DFT results

C15 Ni$_{2}$La (Fd-3m, #227) / r²SCAN / cell volume per atom 16.3 Å³ per atom [experiment: volume 16.29 Å³/atom (diffraction)]
tetragonal WCu$_{2}$Te$_{4}$ (P-42c, #112) / r2SCAN+rVV10 / cell volume per atom 27.9 Å³ per atom
hexagonal Pt$_{2}$Mg$_{3}$Sr (P6/mmm, #191) / r²SCAN / cell volume per atom 21.4 Å³ per atom
triclinic Te$_{3}$SO$_{12}$ (P-1, #2) / r2SCAN+D4 / cell volume per atom 12.3 Å³ per atom